DFT results

[GFN1-xTB (tight binding)] hafnium titanium oxide HfTi3O8 (P2/m, #10), biaxially strained by -1.5% in the (001) plane: computed band gap = 1.48 eV
[rev-vdW-DF2] α-stannous sulfide: hole mass (harmonic mean over directions) = 0.287 m_e; vs observed: hole mass = 0.95 m_e (orthorhombic, density-of-states)
[DFT-PBEsol] indium gallium aluminum phosphide InGaAl2P4 (Pm, #6): computed band gap = 1.41 eV
[PET-MAD-S 1.6+D3(BJ) (machine-learned potential)] Sb2Se3 (diantimony triselenide) (Pnma, #62), +3% [010] uniaxial strain: energy relative to the unstrained cell = 4.041 meV/atom, uniaxial stress, positive in tension = 1.530 GPa
[CHGNet 0.3.0+D3(BJ) (machine-learned potential)] tungsten molybdenum sulfide W3MoS8 (Pmm2, #25), under biaxial strain of -3.6% in the (010) plane, other dimensions fixed: energy relative to the unstrained cell = 37.29 meV/atom, mean in-plane stress, positive in tension = -9.424 GPa
[DFT-r2SCAN] MgAgAs-type ScAuSn: volume = 22.5 Å³/atom; vs observed: volume = 22.04 Å³/atom (diffraction)
[DFT-PBE] PtSn4 intermetallic (Ccce, #68) (remark: doubtful): density of states within about 0.2 eV of the Fermi level = 0.339 states/eV per atom
[DFT-PBEsol] AgLiTaNbO6 (R3), -2% uniaxial strain along [0001]: computed smallest direct gap = 2.227 eV